First-principles data

monoclinic Mo3TiAs4 [Pm]
functional: r2SCAN+rVV10
E_f: -0.49 eV per atom

NaCuIn4 [Cmcm]
functional: DFT (r2SCAN)
E_f: -0.14 eV per atom

monoclinic NiMg2O3 [C2/m]
functional: DFT (r2SCAN)
E_f: -2.37 eV per atom

LiF, non-spin-polarized
functional: DFT (r2SCAN)
E_f: -3.17 eV per atom
observed: LiF (rock-salt, Fm-3m): formation enthalpy -146.3 kcal/mol

Hf3ZrN2 [C2/m]
functional: DFT (r2SCAN)
E_f: -1.38 eV per atom

Cu2BeGeSe4 [I-42m]
functional: r2SCAN+rVV10
E_f: -0.42 eV per atom

Sr16Mn7RuMo8O48 [P-1]
functional: r2SCAN+U
E_f: -2.62 eV per atom

AlTeI [P21/c]
functional: r2SCAN+rVV10
E_f: -0.65 eV per atom

rhombohedral Ta4LaNa3O12F2 [R-3m]
functional: DFT (r2SCAN)
E_f: -3.19 eV per atom

PuCuAl [Imma]
functional: DFT (r2SCAN)
E_f: -0.31 eV per atom

BaCu2Zn3 [Cmcm]
functional: r2SCAN+rVV10
E_f: -0.19 eV per atom

Mg2P2Se6 [R-3]
functional: r2SCAN+rVV10
E_f: -0.73 eV per atom

tetragonal GaTa [P4/mmm]
functional: DFT (r2SCAN)
E_f: -0.15 eV per atom

monoclinic In4HgTe3 [P21/m]
functional: r2SCAN+rVV10
E_f: -0.30 eV per atom

Mg8Be7SnTe16 [P1], no spin
functional: HSEsol
E_f: -0.66 eV per atom

monoclinic Zr3Cs2Te6 [C2/m]
functional: DFT (r2SCAN)
E_f: -1.19 eV per atom

monoclinic Hf2Na5F13 [C2/m]
functional: DFT (r2SCAN)
E_f: -3.64 eV per atom

beta-AlAgO2
functional: DFT (r2SCAN)
E_f: -2.10 eV per atom

tetragonal MgAs4 [P41212]
functional: r2SCAN+rVV10
E_f: -0.30 eV per atom
observed: formation enthalpy -126 kJ/mol (298 K)

ThGa2 [P6/mmm]
functional: r2SCAN+rVV10
E_f: -0.74 eV per atom
observed: ThGa2 (I41/amd): formation enthalpy -165.3 kJ/mol (298.15 K, high-temperature gallium solution calorimetry)

CdZn4Se5 [I-4m2]
functional: HSE06+D3
E_f: -0.80 eV per atom

rhombohedral HfS2 [R-3m]
functional: r2SCAN+rVV10
E_f: -1.78 eV per atom

alpha-ZnP2 [P43212]
functional: DFT (r2SCAN)
E_f: -0.33 eV per atom
observed: formation enthalpy -0.3513 eV/atom (tetragonal, 298 K)

orthorhombic Ga3In2As3S3 [Pmm2]
functional: hybrid DFT (HSE06)
E_f: -0.54 eV per atom

Lu6In5AlO18 [Cm]
functional: r2SCANh
E_f: -2.96 eV per atom

orthorhombic SnIrCa [Pnma]
functional: DFT (r2SCAN)
E_f: -0.64 eV per atom

tetragonal Sc3Te4 [I4/mmm]
functional: DFT (r2SCAN)
E_f: -1.37 eV per atom

wurtzite LiBr
functional: r2SCAN+rVV10
E_f: -1.72 eV per atom
observed: LiBr (Fm-3m): formation enthalpy -350.2 kJ/mol (298 K, thermochemical tables)

LiNdTiO4 [P4/nmm]
functional: DFT (r2SCAN)
E_f: -3.29 eV per atom

orthorhombic In2K3Te4 [Pnnm]
functional: DFT (r2SCAN)
E_f: -0.91 eV per atom

monoclinic Be2MgSe3 [Cc]
functional: r2SCAN+rVV10
E_f: -1.06 eV per atom

MoRu2 [C2/m]
functional: DFT (r2SCAN)
E_f: -0.02 eV per atom